We ran MACE-MPA-0 (machine-learned potential) on cubic SiGe (F-43m, cubic) (on the lattice of SiSn) and found that its polycrystalline longitudinal sound velocity is 4.350 km s⁻¹, its polycrystalline transverse sound velocity is 2.844 km s⁻¹ and its elastic Debye temperature θD is 308.2 K. We ran GFN1-xTB (tight binding) on rock-salt TiC (Fm-3m) and found that its polycrystalline longitudinal sound velocity is 9.526 km s⁻¹, its polycrystalline transverse sound velocity is 5.265 km s⁻¹ and its elastic Debye temperature θD is 816.2 K. Measurements on TiC (Fm-3m) find a longitudinal speed of sound of 10.03 km/s (298 K), a transverse speed of sound of 6.1 km/s (ceramic, 96% dense, pulse-echo ultrasonic) and a Debye temperature of 916 K (single crystal). When L10 NiFe is calculated with GGA-PBEsol, the polycrystalline longitudinal sound velocity is 6.213 km s⁻¹, the polycrystalline transverse sound velocity is 3.405 km s⁻¹ and the elastic Debye temperature θD is 511.6 K. In experiments on NiFe (alloy, Fm-3m), the Debye temperature is 419 K (from elastic constants, from low-temperature single-crystal elastic constants). We ran SevenNet-l3i5 (machine-learned potential) on L12 Pt3Pb (Pm-3m) (on the lattice of Pt3Sn) and found that its polycrystalline longitudinal sound velocity is 3.965 km s⁻¹, its polycrystalline transverse sound velocity is 1.666 km s⁻¹ and its elastic Debye temperature θD is 219.1 K. When cubic Ba2Si (Fm-3m, cubic) is calculated with SevenNet-l3i5 (machine-learned potential), the polycrystalline longitudinal sound velocity is 3.053 km s⁻¹, the polycrystalline transverse sound velocity is 1.499 km s⁻¹ and the elastic Debye temperature θD is 142.1 K. We ran PET-OMat-S (machine-learned potential) on cubic Laves phase CaNi2 and found that its polycrystalline longitudinal sound velocity is 5.120 km s⁻¹, its polycrystalline transverse sound velocity is 2.740 km s⁻¹ and its elastic Debye temperature θD is 366.5 K. When GaAl2BN4 (Fmm2) is calculated with PET-MAD-S 1.6 (machine-learned potential), the polycrystalline longitudinal sound velocity is 9.611 km s⁻¹, the polycrystalline transverse sound velocity is 5.458 km s⁻¹ and the elastic Debye temperature θD is 855.8 K. We ran GGA-PBE on cubic RuTe2 and found that its polycrystalline longitudinal sound velocity is 4.972 km s⁻¹, its polycrystalline transverse sound velocity is 2.968 km s⁻¹ and its elastic Debye temperature θD is 346.5 K.